Measurements on unstrained ZnGeAs2 (I-42d) find a volume of 22.40 Å³/atom (diffraction).
Task: estimate the DFT (LDA) result for chalcopyrite zinc germanium arsenide (I-42d, no. 122) (+0.5% uniaxial strain along [001]).
Answer: mean atomic volume 22 Å³/atom

Q: What does DFT-PBEsol give for GaAlB2N4 (Cm, no. 8) (-1% biaxial strain in the (100) plane)?
A: The mean atomic volume is 8 Å³/atom.

Task: estimate the MACE-MPA-0 (machine-learned potential) result for GeSnSTe (P4/mmm, no. 123).
Answer: mean atomic volume 26 Å³/atom

Q: What does WC give for Au3Sn (Pm-3m, no. 221) (remark: doubtful)?
A: The average vF is 8.648 10⁵ m/s.